According to PET-OMat-S (machine-learned potential), InB2P2As (space group P3m1) has an incompressibility of 95 GPa.

According to DFT (PBEsol), SiGe (space group Pmma) (-0.5% biaxial strain in the (001) plane) has a Hill shear modulus of 56.58 GPa, a polycrystalline Young's modulus (Hill) of 138.4 GPa, an elastic strain energy of 0.516 meV atom⁻¹, an average in-plane stress (σ_xx + σ_yy)/2 (tensile > 0) of -0.764 GPa and a Poisson's ratio ν_H in the Hill approximation of 0.223.

At the DFT (PBEsol) level, GaP ((001) biaxial strain, ε = +0.8%) shows a hole effective mass (harmonic mean over directions) of 0.200 m0, a Hill shear modulus of 52.66 GPa, a polycrystalline Young's modulus (Hill) of 130.1 GPa, an elastic strain energy of 0.993 meV atom⁻¹ and an average in-plane stress (σ_xx + σ_yy)/2 (tensile > 0) of 1.035 GPa. As measured, unstrained GaP (F-43m) has a hole mass of 0.67 m_e (300 K), a shear modulus of 56.5 GPa and a Young's modulus of 140 GPa.

According to DFT (PBEsol), InAlPSb (space group P3m1, trigonal) (lattice fixed to that of GaAlPSb) has a DOS near E_F (about ±0.2 eV) of 0.157 states/eV per atom and a mean magnitude of the group velocity on the Fermi surface of 3.355 10⁵ m/s.

According to PET-OMAD-S (machine-learned potential), HfMoC (space group P3m1, trigonal) has a min. optical phonon freq. at Γ (imag. as negative) of 130.6 cm^-1.

According to DFT (PBEsol), hexagonal La2O2S ((0001) biaxial strain, ε = +0.8%) has a volume per atom of 19 Å3/atom. Measurements on unstrained La2O2S (P-3m1) find a volume of 19.70 Å³/atom (diffraction).

According to DFT (PBE), AuCuGe2 (space group P-3m1) (on the lattice of AuCuSn2) has a DOS near E_F (about ±0.2 eV) of 0.419 states/eV per atom and a mean magnitude of the group velocity on the Fermi surface of 9.257 10⁵ m/s.

According to DFT (PBEsol), Ba2CuO2I (space group R-3m, rhombohedral) (remark: without LO-TO splitting) has a maximum zone-center phonon frequency (no LO-TO splitting) of 643 cm^-1.

At the PBEsol on HSE06 bands+SOC level, ZnO shows an electron mobility averaged over all directions at 300 K of 313.3 cm2/V·s, an electron mobility perpendicular to the c axis at 300 K of 337.6 cm2/V·s, a μ_e,∥c (300 K) of 264.7 cm2/V·s, an electron mobility (strain-plane average, 300 K) of 337.6 cm2/V·s and an electron mobility μ_⊥ (perpendicular to the strained plane, T = 300 K) of 264.7 cm2/V·s. Measurements on it find an electron mobility of 200 cm²/(V s) (wurtzite, bulk), an electron mobility of 150 cm²/(V s) (hexagonal, single crystal, 9.3e+16 carriers per cm³, in the basal plane, Hall mobility, hydrothermal, n-type) and an electron mobility of 96 cm²/(V s) (hexagonal, single crystal, 6.6e+17 carriers per cm³, along c, Hall mobility, hydrothermal, n-type).

At the DFT (PBEsol) level, CaF2 (space group Fm-3m) (+1% biaxial strain in the (111) plane) (remark: without LO-TO splitting) shows a maximum zone-center phonon frequency (no LO-TO splitting) of 317 cm^-1. In the lab, unstrained CaF2 (fluorite, Fm-3m) shows a highest zone-centre phonon of 320 cm⁻¹ (Raman spectroscopy).

According to LAK, Sc3AlN4 (space group I4/mmm, tetragonal) ((001) biaxial strain, ε = -1%) has a hole effective mass (harmonic mean over directions) of 0.368 m0.

According to DFT (PBE), BaAlGeH (space group P3m1, trigonal) ([0001] axis strained uniaxially by -0.8%) has a theoretical direct gap E_g,dir of 1.148 eV.

At the DFT (PBEsol) level, KCl (P = 8 GPa) shows a hole effective mass (harmonic mean over directions) of 1.145 m0, a Hill shear modulus of 13.58 GPa, a polycrystalline Young's modulus (Hill) of 37.57 GPa, an elastic constant C11 of 131.8 GPa and an elastic constant C12 of 14.62 GPa. As measured, KCl (Fm-3m) at ambient pressure has a Young's modulus of 24 GPa (298 K, forged single crystal) and a C11 of 40.3 GPa (single crystal, 300 K, adiabatic). As measured, KCl (cubic, Fm-3m) at ambient pressure has a C12 of 6.9 GPa (single crystal, 298 K, adiabatic). As measured, KCl (rocksalt, Fm-3m) at ambient pressure has a shear modulus of 10.5 GPa.

According to r2SCAN meta-GGA, HfNiSi (space group F-43m) has a volume per atom of 16 Å3/atom.

According to DFT (PBEsol), OsS2 (space group P4_2/mnm, tetragonal) has a DOS near E_F (about ±0.2 eV) of 0.275 states/eV per atom.

According to rSCAN, TiH2 (space group P4_2/mnm, tetragonal) (remark: doubtful: it includes the strain energy of another functional's geometry) has an energy difference ΔE with respect to the fluorite structure of 214.3 meV atom⁻¹.